DFT results

Q: What does PBE+D3(BJ) give for monoclinic Pd1 S3 Se3 Ta2 [#8]?
A: The mean spacing of the layers is 5.922 Å.

Q: What does WC give for a (11-20)-oriented surface of 2H-SiC [#186] (6.2 Å layer with hydrogen surface passivation)?
A: The ionization energy is 5.29 eV.

Q: What does GGA-PBE give for orthorhombic Fe1 Ge1 Mn2 [#40]?
A: The energy of formation is -0.07 eV/atom.

Q: What does LDA give for BaSr2Co3O6 [C2]?
A: The largest spin moment on one atom is 2.135 μB and the energy of mixing from BaCoO2 and SrCoO2 in the P3121 structure is 0.667 meV/atom.

Q: What does PET-OMat-S (machine-learned potential) give for a (110)-oriented surface of cubic Fe3 Si1 [#225] (d_slab = 3.9 Å)?
A: The surface energy is 2.17 J/m2.

In experiments on SiO2 (amorphous), the electron affinity is 0.9 eV (300 K, approximate).
Q: What does r²SCAN+D3(BJ) give for a (001)-oriented surface of stishovite (SiO₂) [#136] (d_slab = 4.0 Å)?
A: The electron affinity is 4.37 eV.

Q: What does PBE+D3(BJ) give for an isolated sheet of rhombohedral Ga1 Sb1 Te3 [#160] (number of layers: 1)?
A: The cleavage energy is 0.51 J/m2.

Task: estimate the PBE+D3(BJ) result for a V_Se⁰ center (site 2 of 4) in trigonal Ga3 In1 Se4 [#156] (32-atom supercell).
Answer: mean outward shift of the defect site's first shell of neighbours -0.156 Å and largest shift of a host atom 0.161 Å

Q: What does MACE-MPA-0 (machine-learned potential) give for a B_C center in Hf₂CSn MAX phase [#194] (1/8 substitution)?
A: The substitution energy is 1.07 eV.

Q: What does GGA-PBE give for a (100)-oriented surface of monoclinic Cu3 In1 O2 [#3] (d_slab = 13.7 Å)?
A: The surface energy is 0.39 J/m2.

Task: estimate the GGA-PBE result for a (101)-oriented surface of ThCr2Si2-type LaCo₂P₂ [#139] (d_slab = 7.1 Å).
Answer: work function 3.99 eV

Q: What does GGA-PBE give for a (001)-oriented surface of monoclinic Ge1 O4 Si1 [#14] (d_slab = 9.4 Å)?
A: The ionization energy is 7.13 eV.

Q: What does SevenNet-0 (machine-learned potential) give for a Zr_Ta center in orthorhombic K2 Nb1 O6 Ta1 [#25] (1/4 substitution)?
A: The substitution energy is 0.46 eV.

Q: What does RPBE give for InAlO3 [P63/mmc]?
A: The theoretical widest gap near the Fermi level is 1.955 eV and the theoretical gap between filled and empty levels is 1.955 eV.

Q: What does rVV10 give for an isolated sheet of Ge1 Sb2 Se2 Te2 (remark: doubtful)?
A: The ionization energy is 5.98 eV.

Task: estimate the GGA-PBEsol result for a Ga_Al center (site 1 of 4) in rhombohedral Al4 As3 P1 [#160] (+3% (0001) biaxial strain ({111} of the parent cubic lattice), 1 out of 16 replaced).
Answer: substitution energy 0.37 eV

Q: What does LDA give for a (100)-oriented surface of orthorhombic C1 Hf1 Zr1 [#31] (d_slab = 5.0 Å)?
A: The surface energy is 2.81 J/m2.

Task: estimate the SevenNet-l3i5 (machine-learned potential) result for zinc-blende SnGe.
Answer: volume 28.9 Å³/atom

Task: estimate the GGA-PBEsol result for a (110) film of CoPt (about 11 Å thick).
Answer: lattice constant a 3.664 Å, lattice constant b 3.756 Å, mean distance to the nearest neighbour 2.561 Å and height between the outermost atoms 9.365 Å

Experiment gives InN (P63mc) a volume of 15.39 Å³/atom (diffraction).
Q: What does PET-OMAD-S+D3(BJ) (machine-learned potential) give for zinc-blende InN?
A: The volume is 15.2 Å³/atom.

In the lab, bulk HfO2 (monoclinic, P21/c) shows a smallest direct gap of 5.61 eV (powder, 300 K, diffuse reflectance).
Q: What does HSE06@PBE give for a (001)-oriented surface of rutile HfO₂ (d_slab = 6.4 Å)?
A: The theoretical smallest direct gap is 5.774 eV.

Task: estimate the GGA-PBE result for a (11-20)-oriented surface of rhombohedral C1 Si3 [#160] (d_slab = 5.1 Å).
Answer: mean distance to the nearest neighbour 1.985 Å, distance between the film's outermost nuclei 4.548 Å and shortest distance between two atoms 1.812 Å

Q: What does GGA-PBE give for a film with its surfaces parallel to the (010) planes of Ge1 Si1 W1 (thickness ≈ 8 Å, indexed as {001} in the underlying tetragonal cell)?
A: The work function is 4.37 eV.

Task: estimate the GGA-PBE result for monoclinic Al3 Ga1 In2 N6 [#8].
Answer: mean distance from Al to its 4 nearest neighbours 1.925 Å and mean distance from Ga to its 4 nearest neighbours 1.987 Å

Task: estimate the r²SCAN result for cubic CsPbCl₃.
Answer: mean electron mass 0.28 m_e

Q: What does GGA-PBE give for a (100)-oriented surface of monoclinic Ge2 Ni1 Ru1 [#4] (d_slab = 9.4 Å)?
A: The surface energy is 1.40 J/m2.

Q: What does GGA-PBE give for a C_N center in orthorhombic Al1 As1 Ga1 N1 [#25] (1/8 substitution)?
A: The lattice constant a is 3.458 Å, the lattice constant b is 3.670 Å, the lattice constant c is 5.239 Å, the mean distance from the doped site to its 4 nearest neighbours is 2.025 Å and the change in volume per atom is 0.450 %.

Q: What does GGA-PBE give for a (110)-oriented surface of cubic C [#227] (5.0 Å layer with hydrogen surface passivation)?
A: The ionization energy is 3.50 eV.

Task: estimate the HSE06 result for a (010)-oriented surface of orthorhombic Ge2 N2 O1 [#36] (d_slab = 8.8 Å).
Answer: ionization energy 7.43 eV

Task: estimate the GGA-PBEsol result for a (11-20)-oriented surface of trigonal As1 Ga1 In1 Sb1 [#156] (d_slab = 8.7 Å).
Answer: ionization energy 4.93 eV

As measured, NbS2 (R3m) has a = 3.33, c = 17.891 Å (rhombohedral).
Q: What does PBE+D3(BJ) give for 3R-NbS₂?
A: The lattice constant a is 3.299 Å and the lattice constant c is 17.62 Å.

Experiment gives bulk In1 P1 (zincblende, F-43m) a band gap of 1.42 eV.
Task: estimate the HSEsol result for a (110)-oriented surface of In1 P1 (d_slab = 12.5 Å).
Answer: theoretical smallest direct gap 1.808 eV